DFT results

* HfTiSe2Te2 (space group P2/m): MS0 calculated band-gap energy 0.0 eV
* WTe2 (space group R3m): HSE calculated band-gap energy 1.4 eV; vs experimental value: WTe2 (1T' monolayer, Pmn21): band gap 0.06 eV (monolayer, film, ARPES)